Simulation summary

Task: estimate the PET-OMat-S (machine-learned potential) result for Sr$_{2}$MnBiO$_{6}$ [Fm$\bar{3}$m, #225].
Answer: volume 13.8 Å³/atom

Task: estimate the MACE-MPA-0+D3(BJ) (machine-learned potential) result for Li$_{3}$SbS$_{4}$ [P$\bar{4}$3m, #215].
Answer: bulk modulus 10 GPa

Q: What does DFT-PBEsol give for LiTaTeO6 [Imma]?
A: The volume is 14.9 Å³/atom.

Q: What does DFT-PBE give for Nd2Mn12As7 [P-3]?
A: The lattice constant a is 9.970 Å and the lattice constant c is 3.731 Å.

Task: estimate the DFT-r2SCAN result for GeSiCSn [P3m1, #156] (remark: doubtful: it includes the strain energy of another functional's geometry).
Answer: formation energy 0.44 eV/atom

Q: What does rev-vdW-DF2 give for TiSnS$_{4}$ [C2/m, #12]?
A: The formation energy is -0.92 eV/atom.

Task: estimate the DFT-PBE result for layered perovskite K$_{2}$La$_{2}$Ti$_{3}$O$_{10}$.
Answer: lattice constant a 3.908 Å, lattice constant c 30.05 Å, density 4.772 g/cm³ and mean distance to the nearest neighbour 2.082 Å
When it is measured, a = 3.877, c = 29.824 Å (Ruddlesden-Popper type).

Task: estimate the DFT-r2SCAN result for face-centered cubic Pd.
Answer: bulk modulus 186 GPa
Experiment gives it a bulk modulus of 190 GPa (powder, X-ray diffraction in a diamond anvil cell to 80 GPa).